With r²SCAN, we obtain for Pb2ZnHgTe4 (#10) (pressurized to 4.5 GPa) a lattice constant a of 7.421 Å, a lattice constant b of 4.270 Å, a lattice constant c of 7.462 Å, a density of 8.866 g/cm³, a mean distance to the nearest neighbour of 2.954 Å and a shortest distance from Hg to its first shell of neighbours of 2.969 Å.
With r²SCAN, we obtain for Hf2CSe (P63/mmc) (+0.8% biaxial strain in the (0001) plane) a lattice constant a of 3.457 Å, a lattice constant c of 12.33 Å, a density of 11.66 g/cm³, a mean distance to the nearest neighbour of 2.424 Å, a shortest distance from Se to its first shell of neighbours of 2.771 Å and a longest distance from Se to its first shell of neighbours of 2.771 Å. In the lab, unstrained Hf2CSe (P63/mmc) shows a = 3.42 Å (powder, 303 K, X-ray diffraction).
With r²SCAN, we obtain for Ni8As2P (#12) (biaxial ε∥ = +0.8%, (001) plane) a lattice constant a of 12.87 Å, a lattice constant b of 3.784 Å, a lattice constant c of 5.656 Å, a density of 8.586 g/cm³, a mean distance to the nearest neighbour of 2.273 Å and a shortest distance from P to its first shell of neighbours of 2.231 Å.
Calculations on Pd2CuSn (#123) with GGA-PBEsol yield a lattice constant a of 3.978 Å, a lattice constant c of 3.809 Å, a density of 10.88 g/cm³ and a mean distance to the nearest neighbour of 2.754 Å. As measured, Pd2CuSn (cabriite, Pmmm) has a density of 11.1 g/cm³ (directly measured, natural mineral).
With GGA-PBEsol, we obtain for RbCrI3 (#12) (moments aligned ferromagnetically) a lattice constant a of 13.63 Å, a lattice constant b of 7.876 Å, a lattice constant c of 6.718 Å, a density of 4.787 g/cm³, a mean distance to the nearest neighbour of 2.986 Å and a β of the conventional cell of 94.66 °.
Calculations on Hg3Zn5S6Se2 (#156) (biaxial ε∥ = +1.6%, (0001) plane) with r²SCAN yield a lattice constant a of 4.023 Å, a lattice constant c of 26.34 Å, a density of 5.753 g/cm³, a mean distance to the nearest neighbour of 2.415 Å, a shortest distance from Se to its first shell of neighbours of 2.439 Å and a longest distance from Se to its first shell of neighbours of 2.625 Å.
With r²SCAN, we obtain for HfTi2Cr2N5 (#160) (biaxial ε∥ = -2.4%, (10-10) plane) a lattice constant a of 3.058 Å, a lattice constant c of 35.41 Å, a density of 7.945 g/cm³, a mean distance to the nearest neighbour of 2.078 Å, a shortest distance from Cr to its first shell of neighbours of 2.035 Å and a longest distance from Cr to its first shell of neighbours of 2.125 Å.
With HSE, we obtain for wolframite-type ZnWO4 (under uniaxial strain of -1% in the [001] direction) a lattice constant a of 4.721 Å, a lattice constant b of 5.769 Å, a lattice constant c of 4.881 Å, a density of 7.827 g/cm³, a mean distance to the nearest neighbour of 1.868 Å and a shortest distance from O to its first shell of neighbours of 1.787 Å. Measurements on ZnWO4 (wolframite, P2/c) find a = 4.68, b = 5.712, c = 4.933 Å (powder x-ray diffraction, on the paper's own axes). Measurements on unstrained ZnWO4 (P2/c) find a density of 7.8 g/cm³ (experimental density).